Calculated properties

crystal	space group	system	method	result	experiment
In3GaP4	P-43m	-	r²SCAN+rVV10	volume 24.1 Å³/atom	-
NiRhAl2	P4/mmm	-	r2SCAN	shear modulus 90 GPa; Young's modulus 233 GPa	-
RbHSeO3	P-1	-	AFQMC on cohesion (with the RPA's size correction)	cohesive energy by AFQMC 3.65 eV per atom; share of the cohesive energy that comes from correlation 51 %	-
MnGeO3	Pnma	(140) surface	r2SCAN	surface energy 1.03 J/m2	-
Dy4NiAl	F-43m	-	r2SCAN	density 8.31 g/cm³; energy above competing phases -17 meV/atom; states at Fermi level 0.92 per eV per atom	-
Ca6Zn2N	Fm-3m	(110) facet	r2SCAN	surface energy 0.65 J/m2	-
Sr2La2MgMnO8	Pmm2	-	HSE06	theoretical least direct gap 3.80 eV	-
K2MgSiSe4	C2	-	HSEsol	theoretical least direct gap 3.42 eV; theoretical band gap with spin-orbit coupling 3.41 eV; density 3.11 g/cm³; energy above competing phases 20 meV/atom	-
ThRu2	Fd-3m	spin-restricted	r2SCAN	formation energy -0.30 eV/atom	ThRu2 (Fd-3m): formation enthalpy -86.5 kJ/mol (give or take 0.017, by direct synthesis calorimetry)
Hf6Fe5Cu	Immm	-	PBEsol+DMFT at 600 K with a fixed double counting	magnetic ions' share of the states at the poorer edge of the gap by DMFT, taken as 0 if there is no gap or a wide band sets it 0.00 %	-
V2MnGa	Immm	-	r2SCAN	formation energy -0.25 eV/atom	-
K2Se2	P-62m	-	r2SCAN	volume 34.8 Å³/atom	-
Co13Ni3	Amm2	-	r2SCAN	volume 10.6 Å³/atom	-
Ti3SnO	Cmcm	(130) facet	r2SCAN	surface energy 1.16 J/m2	-
In2SbAs	P-4m2	(100) surface	r²SCAN+rVV10	surface energy 0.59 J/m2	-
YNb2O5N	P21/c	-	HSE06	theoretical least direct gap 3.51 eV	-
kalsilite (KAlSiO4)	P63	-	r2SCAN	bulk modulus 65 GPa	bulk modulus 58.6 GPa (powder, synchrotron X-ray diffraction to 6.1 GPa at room temperature)
CoRu3	P-6m2	-	r2SCAN	largest atomic moment 1.82 μB; magnetisation 0.37 T; size of the spin polarisation at Fermi level 15 %; lead of parallel spins over the best other order 22.5 meV per magnetic atom	-
PbMgO3	R-3	-	HSE06	theoretical band gap 2.40 eV	-
CaMgTe2	R-3m	-	r2SCAN	formation energy -1.44 eV/atom	-
AgSbTe	Pnma	-	r²SCAN+rVV10	volume 32.6 Å³/atom	-
LuNi5	P6/mmm	-	r2SCAN	bulk modulus 173 GPa	-
Gd2PtGe2	C2/m	u: 4.0, double counting: fixed, bands: pbesol, kelvin: 600	PBEsol+DMFT at 600 K with U = 4 eV and a fixed double counting, paramagnetic	paramagnet's gap by DMFT 0.0 eV; mass enhancement by DMFT 1.00; electronic heat capacity coefficient γ by DMFT, per formula unit 10.7 mJ/(mol K²); paramagnet's largest lasting local moment along one axis by DMFT 0.01 μB; largest instantaneous local moment along one axis by DMFT 0.942 μB	-
D019 WCo3	P63/mmc	-	r2SCAN	theoretical band gap 0.00 eV	-